Simulation summary

crystal; space group; case; functional; remark; result; expt.
Al2 Ga1 Sb3; Cc, #9; tellurium substituting for antimony (site 1 of 3), x_Te = 4.17%; hybrid DFT (HSE06); doubtful: differences from other cells or methods may come from unequal k-meshes, smearings or other settings; calculated max. energy gap near EF 1.433 eV; -
Al2 In3 Sb5; R3m, #160; gallium substituting for aluminum (site 2 of 2), 1 in every 8 substituted; RS-DDH; -; "calculated max. energy gap near EF 0.561 eV; calculated electronic gap between occupied and empty levels 0.561 eV"; -
Ba1 Ce1 N2; P63/mmc, #194; neutral interstitial copper, supercell size: 32 atoms; hybrid DFT (HSE06); -; "calculated max. energy gap near EF 1.574 eV; calculated electronic gap between occupied and empty levels 0.000 eV"; -
Br1 N1 Zn2; Pna21, #33; oxygen substituting for nitrogen, 1 in every 8 substituted; DFT (LDA); -; "calculated max. energy gap near EF 1.666 eV; calculated electronic gap between occupied and empty levels 0.000 eV"; undoped Br1 N1 Zn2 (Pna21): band gap 3.28 eV
Mg2 O4 Si1; Fd-3m, #227; hafnium substituting for magnesium, 1 in every 8 substituted; r²SCAN+D3(BJ)-ATM; -; "calculated max. energy gap near EF 4.391 eV; calculated electronic gap between occupied and empty levels 1.183 eV"; undoped Mg2 O4 Si1 (forsterite, Pnma): band gap 8.8 eV (298 K, approximate value)
tetradymite (Bi2Te2S); -; -; mBEEF; -; "calculated max. energy gap near EF 0.566 eV; calculated electronic gap between occupied and empty levels 0.566 eV"; band gap 0.22 eV (polycrystal, from the Seebeck coefficient against temperature)
As2 Ga5 P2 Sb1; C2, #5; indium substituting for gallium (next to 2 As and 2 P), 1 in every 15 substituted; hybrid DFT (HSE06); -; "calculated max. energy gap near EF 1.579 eV; calculated electronic gap between occupied and empty levels 1.579 eV"; -
Cs2Pd2CoS4; Fmmm; neutral Co vacancy, 36-atom cell; DFT-PBEsol; -; "calculated max. energy gap near EF 0.378 eV; calculated electronic gap between occupied and empty levels 0.000 eV"; -
LN-type ZnTiO3; -; germanium substituting for titanium, 1 in every 8 substituted; DFT (r2SCAN); -; "calculated max. energy gap near EF 3.120 eV; calculated electronic gap between occupied and empty levels 3.120 eV"; undoped ZnTiO3 (R-3): band gap 3.06 eV
Bi2 K1 Mg2 Na1; P4mm, #99; arsenic substituting for bismuth (site 1 of 2), 1 in every 8 substituted; hybrid DFT (HSE06); -; "calculated max. energy gap near EF 0.704 eV; calculated electronic gap between occupied and empty levels 0.704 eV"; -
In1 N3 Sc1 Y1; Imm2, #44; -; HSEsol; -; "calculated max. energy gap near EF 2.199 eV; calculated electronic gap between occupied and empty levels 2.199 eV"; -
Cs2SrMnBr6; P-3m1; neutral Li interstitial, 30-atom cell; hybrid DFT (HSE06); -; "calculated max. energy gap near EF 2.426 eV; calculated electronic gap between occupied and empty levels 1.171 eV; net spin magnetisation per cell 14 Bohr magnetons; maximum atom-resolved spin moment 4.662 Bohr magnetons"; -
chalcopyrite Ga2AsSb; -; selenium substituting for arsenic, 1 in every 8 substituted; hybrid DFT (HSE06); -; "calculated max. energy gap near EF 0.730 eV; calculated electronic gap between occupied and empty levels 0.000 eV"; undoped GaAs0.5Sb0.5 (alloy, F-43m): band gap 0.81 eV
Ag1 Cl7 Rb2; C2/m, #12; neutral rubidium monovacancy, supercell size: 40 atoms; r²SCAN+rVV10; doubtful: the moment doesn't fit the electron count, so bands are partly filled on this k-mesh; "calculated max. energy gap near EF 0.849 eV; calculated electronic gap between occupied and empty levels 0.000 eV"; -
Ba1 Ca1 O8 Ru2; R-3, #148; neutral oxygen monovacancy (3-fold site), supercell size: 36 atoms; DD-r²SCANH; -; "calculated max. energy gap near EF 3.427 eV; calculated electronic gap between occupied and empty levels 3.427 eV; net spin magnetisation per cell 12 Bohr magnetons; maximum atom-resolved spin moment 1.062 Bohr magnetons"; -
Mg1 Se2 Te2 Zn3; P3m1, #156; -; hybrid DFT (HSE06); -; "calculated max. energy gap near EF 1.713 eV; calculated electronic gap between occupied and empty levels 1.713 eV"; -